At the PBEsol level, trigonal Cr6N in P-31m shows a computed band gap of 0.00 eV.

At the HSE06 level, cubic LuAg2In in Fm-3m shows a computed band gap of 0.00 eV.

According to PET-OMat-S (machine-learned potential), tetragonal Sn5C3Ge2 in I-4m2 has a bulk modulus of 76 GPa.

At the PBEsol level, α-PbO2-type germania (-0.75% biaxial strain in the (001) plane) shows a static permittivity of 13.7. Experimentally, unstrained GeO2 (phase not stated) has a static permittivity of 7.44 (in the basal plane, 298 K, infrared).

According to r2SCAN+D4, CsKSe in R-3m has a volume of 43.5 Å³ per atom.

At the SevenNet-0 (machine-learned potential) level, rhombohedral RbInO2 in R-3m (+3% uniaxial strain along [0001]) shows a volume of 16.6 Å³ per atom.

According to PET-OMAD-S (machine-learned potential), trigonal Mo3S2Se2Te2 in P3m1 (remark: doubtful: it includes the strain energy of another functional's geometry) has an energy of formation of -0.42 eV per atom.

According to PBEsol, MgMoN2 in P63/mmc (+0.8% biaxial strain in the (11-20) plane) (remark: without LO-TO splitting) has a top optical phonon of 769 cm⁻¹.

According to PBEsol, trigonal Li3YSc2S3Te3 in P31m (+1.6% biaxial strain in the (10-10) plane) has a volume of 24.6 Å³ per atom.

At the CHGNet 0.3.0 (machine-learned potential) level, rhombohedral InGa4Sb5 in R3m (-1.2% biaxial strain in the (0001) plane) shows a volume of 30.9 Å³ per atom.

According to PBEsol+U, rhombohedral BaTiO3 in R3m (+1.6% biaxial strain in the (0001) plane) (remark: doubtful) has a volume of 13.1 Å³ per atom. As measured, unstrained BaTiO3 (R3m) has a volume of 12.83 Å³/atom (diffraction).

At the BEEF-vdW level, monoclinic Pt2Se3S in P2/m (remark: doubtful: it relaxed to a cell whose proportions differ from the given one's by over 8%) shows a computed band gap of 0.60 eV.

According to EV93, monoclinic Zr2CrMn2Fe in C2/m (remark: doubtful) has a net moment of 0.57 μB per atom.

According to r2SCAN, rhombohedral Al5As4Sb in R3m (remark: without LO-TO splitting) has a top optical phonon of 387 cm⁻¹.

According to PET-OMat-S (machine-learned potential), monoclinic Rb2KTlI4 in P2/m has a bulk modulus of 10 GPa.

At the PBEsol level, tetragonal LuAlSi in I41md shows an energy of formation of -0.51 eV per atom.